Benchmark for Ce6Mg23Ge (Fm-3m)

Volume: calculated: r²SCAN 25.84 Å³/atom | lab: 25.92 Å³/atom (298 K, diffraction)